SevenNet-l3i5 (machine-learned potential) predicts that La2NiO6Ti (No. 225) has a volume per atom of 12.2 Å³ per atom. rev-vdW-DF2 predicts that BN2Sb (No. 35) has a volume per atom of 12.7 Å³ per atom. PBEsol gives Ge9Pb3Sn4 (No. 156) a volume per atom of 28.8 Å³ per atom. PBE gives Bi2Ni3Sn2 (No. 8) (+3% uniaxial strain along [100]) a volume per atom of 20.7 Å³ per atom. MACE-MPA-0 (machine-learned potential) predicts that GaIn2P3 (No. 44) has a volume per atom of 24.7 Å³ per atom. PBEsol predicts that Pt5Pd3Si8 (Pm) (at 1.5 GPa) has a volume per atom of 14.7 Å³ per atom. PBEsol predicts that BeVMn (Ama2) has a volume per atom of 10.4 Å³ per atom. PBEsol predicts that HfO2 (P42/nmc) (+2% uniaxial strain along [001]) has a volume per atom of 11.1 Å³ per atom. As measured, unstrained HfO2 (P21/c) has a volume of 11.53 Å³/atom (diffraction). PBEsol predicts that Cd2Ge2N3Cl3 (R3) has a volume per atom of 16.5 Å³ per atom. GFN1-xTB (tight binding) gives GeSi5Sn2 (No. 160) a volume per atom of 24.6 Å³ per atom. vdW-DF gives Hg2STe (No. 156) a volume per atom of 33.6 Å³ per atom. r²SCAN+rVV10 gives NbSSe (No. 156) a volume per atom of 21.1 Å³ per atom. SevenNet-l3i5 (machine-learned potential) predicts that CoFeMn2 (No. 123) (remark: doubtful: it relaxed to a cell whose proportions differ from the given one's by over 8%) has a volume per atom of 10.5 Å³ per atom. PBEsol gives cubic Br3CaCs a volume per atom of 35.8 Å³ per atom. PET-MAD-S 1.6 (machine-learned potential) gives Al2Bi3Ga (No. 156) a volume per atom of 32.3 Å³ per atom. PBE+D3(BJ) gives BiS3Sb (No. 8) a volume per atom of 24.6 Å³ per atom.